{"formula": "MnS", "sg": "Fm-3m", "xc": "PBE", "remark": "not the ground state", "density of states within about 0.2 eV of the Fermi level [states/eV per atom]": 0.618, "mean Fermi velocity [10⁵ m/s]": 5.797, "spin polarisation near the Fermi level [%]": -20.94, "largest spin moment on one atom [μB]": 3.756, "expt.": "ordered moment = 4.54 μB (for Mn, at 4.2 K, by neutron diffraction)"}
{"formula": "Pd2Si", "sg": "P-62m", "xc": "PBE", "density of states within about 0.4 eV of the Fermi level [states/eV per atom]": 0.213}